Computed values

CrTi3Te8 [R-3m] was studied in r2SCAN+rVV10, where its magnetic moment equals 0.00 μB/atom.
An Al interstitial in Cu6CaO8 [Fm-3m, #225] was studied in r²SCAN (remark: with the framework broken), where its binding energy of one added Al atom equals 5.29 eV.
Within r²SCAN, the (211) surface of La3Co4Si4 [I-43m] is found to have a surface energy of 1.48 J/m2.
La2RbSe3 [P6_3/mmc, #194] was studied in r²SCAN, where its volume equals 32.1 Å³/atom.
Nb12GaAl3 [Pmmm] was studied in r²SCAN, where its formation energy equals -0.23 eV/atom.
InPd3Sb2 (110) [Cmcm, #63] was studied in the study of adsorption in the RPA (on RPBE's orbitals and structures), where its energy of CO on one atom less that at its best other site, in the RPA equals -0.15 eV.
Within PBEsol, La2IrO6 [P21/c] is found to have a formation energy of -2.31 eV/atom.
Within r²SCAN, interstitial F in Ti6CO2 [P-31m] is found to have a binding energy of one added F atom of 3.39 eV, a volume that one added F atom takes up of 4.1 Å³ and a change of the cell's net moment with one F atom added of 0.00 μB.
BeLiAs [P4/nmm, #129] was studied in r2SCAN+rVV10, where its volume equals 14.3 Å³/atom. Experiment gives it a volume of 14.57 Å³/atom (diffraction).
Within r²SCAN, a neutral N monovacancy in lithium boron nitride [P4_2/mnm, #136] (N-rich limit) is found to have a formation energy of 4.74 eV.
Within r2SCAN+rVV10, powellite (calcium molybdate) is found to have a volume of 12.7 Å³/atom. Experimentally, it has a volume of 12.98 Å³/atom (diffraction).
Within r²SCAN, SnSc5 (001) [Cmcm, #63] is found to have a surface energy of 1.17 J/m2.
Ta2Ba4O9 [P6_3/m, #176] was studied in HSE06, where its volume equals 17.7 Å³/atom. Measurements on it find a volume of 17.83 Å³/atom (diffraction).
Within r²SCAN, Pt6ZnIn [P4/mmm] is found to have a formation energy of -0.39 eV/atom.
A N interstitial in CrB-type scandium monosilicide was studied in r²SCAN, where its binding energy of one added N atom equals 0.91 eV, its volume that one added N atom takes up equals 4.2 Å³ and its change of the cell's net moment with one N atom added equals 0.00 μB.
Within a hydrogen-like model (on r2SCAN's band mass), Hf on Ga's site in BaGa4O7 [C2/c] (remark: a hydrogen-like estimate) is found to have a defect's deepest level by HSE06, from the nearer band edge of 0.06 eV and a Hf's donor level below the conduction-band bottom, by HSE06 of 0.06 eV.
Within HSE06, NaTiCO7P [P2_1, #4] is found to have a calculated band gap of 4.63 eV.
Within HSE06+D3, antimony oxysulfide [P-1, #2] is found to have a volume of 20.7 Å³/atom. In experiments on it, the volume is 22.01 Å³/atom (diffraction).
TbAsS [Pnma, #62] was studied in r²SCAN, where its volume equals 20.9 Å³/atom.
RhCa [Pm-3m, #221] was studied in r2SCAN, from the Fermi surface, where its mean plasma frequency equals 6.31 eV.
Within r²SCAN, CdRuY4 [F-43m, #216] is found to have a volume of 26.3 Å³/atom.
Within the study of adsorption in HSE06 (starting from r2SCAN's structures), Mn2Sb3O6Br (010) [P2/c, #13] is found to have an adsorption energy of CO by HSE06 of 0.00 eV.
Within r2SCAN+rVV10, sodium orthoniobate [C2/m, #12] is found to have a volume of 11.9 Å³/atom. Experiment gives it a volume of 12.16 Å³/atom (20 K, diffraction).
Within r2SCAN+rVV10, Th4Ge3Se [I4/mmm, #139] is found to have an elongation of the equilibrium shape of 1.03, a flatness of the equilibrium shape of 1, a mean surface energy of the equilibrium shape of 1.096 J/m², a formation energy of a 5 nm particle of -0.906 eV per atom and a sphericity of the equilibrium shape of 0.82.